Computed values

Sn$_{2}$CdTe$_{3}$ (P$\bar{3}$m1, trigonal)
functional: DFT (PBEsol)
volume per atom: 30.0 Å^3/atom

ZrV$_{2}$N$_{3}$ (Immm, orthorhombic)
functional: MACE-MPA-0 (machine-learned potential)
softest optical mode frequency at q = 0 (negative if unstable): -93.55 cm-1

Zn$_{2}$NiO$_{3}$ (P$\bar{3}$m1, trigonal), (0001) in-plane biaxial strain of -1%
functional: DFT (PBE)
volume per atom: 9.8 Å^3/atom

InBSbAs (P3m1, trigonal)
functional: DFT (PBEsol)
softest optical mode frequency at q = 0 (negative if unstable): 21.67 cm-1

Hf$_{4}$Zr$_{3}$C$_{3}$N$_{4}$ (I4mm, tetragonal), +2% strain along [100], no Poisson relaxation
functional: PET-MAD-S 1.6 (machine-learned potential)
ΔE vs. the undeformed cell: 5.853 meV per atom
uniaxial stress (+ tensile, − compressive): 7.626 GPa

ordered Mg$_{0.125}$Zn$_{0.875}$Se (Pm, monoclinic)
functional: SevenNet-l3i5 (machine-learned potential)
compression modulus: 54 GPa

Rb$_{3}$CrSi$_{2}$O$_{7}$ (C2/c, monoclinic)
functional: r2SCAN meta-GGA
maximum local spin moment: 2.850 μB

cubic perovskite barium metatitanate
functional: r2SCAN meta-GGA
volume per atom: 12.8 Å^3/atom
measured: volume 12.86 Å³/atom (diffraction)

cubic zirconium(IV) oxide (Fm$\bar{3}$m, cubic)
functional: r2SCAN meta-GGA
Hill-averaged shear modulus G$_{H}$: 114.0 GPa
E$_{VRH}$: 297.9 GPa
elastic stiffness coefficient c$_{11}$: 555.4 GPa
elastic stiffness coefficient c$_{12}$: 108.0 GPa
elastic stiffness coefficient c$_{44}$: 69.96 GPa
measured: Young's modulus 200 GPa (cubic, ceramic, 293 K), C11 410 GPa (cubic, single crystal, Y2O3-stabilised, 4-20 wt% Y2O3), C12 110 GPa (cubic, single crystal), C44 60 GPa (cubic, single crystal, Y2O3-stabilised, 4-20 wt% Y2O3); ZrO2 (monoclinic, P21/c): shear modulus 97 GPa (polycrystal, extrapolated to zero porosity)

GdYNi$_{7}$ (R$\bar{3}$m, rhombohedral)
functional: PBE+U
maximum local spin moment: 6.930 μB

AuBiF$_{4}$ (Cmmm, orthorhombic)
functional: PBE0@PBE
computed band gap: 2.61 eV

ordered Sc$_{0.25}$Ga$_{0.25}$Al$_{0.5}$N (Pm, monoclinic)
functional: DFT (PBEsol)
softest optical mode frequency at q = 0 (negative if unstable): 147.8 cm-1
mean high-frequency relative permittivity: 5.551
direction-averaged n(0): 2.356